DFT results

PBEsol predicts that orthorhombic ordered BaSn$_{0.5}$Ge$_{0.5}$ (space group Amm2) (remark: doubtful) has an electron-phonon coupling constant λ of 0.215 and an electron mean free path at 300 K of 7.706 nm.
PBEsol predicts that Ta2O5 (space group Pmmn) has a V/N of 14 Å³/atom. Experiment gives Ta2O5 (Pmmm) a volume of 12.73 Å³/atom (diffraction).
r²SCAN predicts that anatase-type ZrO2 (space group I41/amd) (+2.4% biaxial strain in the (110) plane) has a strain perpendicular to the (110) plane of -3.065 %.
PBEsol+DMFT gives tetragonal vanadium telluride (V$_{3}$Te$_{2}$) (space group I4/mmm) a maximum long-time d-shell magnetic moment in the paramagnetic phase of 0.272 μ_B, a maximum short-time (τ = 0) d-shell moment of 1.968 μ_B and a mass enhancement m*/m of 1.335.
r²SCAN predicts that cubic RbCs$_{2}$AsF$_{6}$ (space group Fm$\bar{3}$m) ([110] axis strained uniaxially by +0.8%) has an E(ε) − E(0) of 0.106 meV/atom and a σ (uniaxial, tension positive) of 0.205 GPa.
PET-OMAD-S (machine-learned potential) gives NiAs-type magnesium sulfide a V/N of 17 Å³/atom. In experiments on MgS (Fm-3m), the volume is 17.61 Å³/atom (diffraction).
vdW-DF-C09 predicts that Ca3SeC3 (space group Cmmm) has an effective mass of electrons of 0.39 m₀.
HSE06 predicts that rhombohedral Zn$_{4}$CdS$_{3}$Te$_{2}$ (space group R3m) (under biaxial strain of -0.75% in the (11$\bar{2}$0) plane) has a theoretical direct band gap of 1.282 eV, an E(ε) − E(0) of 0.898 meV/atom and a mean biaxial stress (tension positive) of -0.784 GPa.
PBEsol predicts that BeCd4Se5 (space group I-4) has an effective mass of electrons of 0.09 m₀.
PBEsol gives tetragonal Ca$_{3}$AsBrCl$_{2}$ (space group P4/mmm) a bulk elastic modulus of 40 GPa.
HSE06 predicts that tetragonal barium zinc bismuth fluoride (BaZnBiF) (space group P4/nmm) has a theoretical band-gap energy of 0.0 eV.
PBEsol predicts that CaMg2Al2N4 (space group Cm) has a transverse elastic wave velocity in the polycrystal of 5.047 km/s and a Debye temperature from elastic wave velocities of 730.0 K.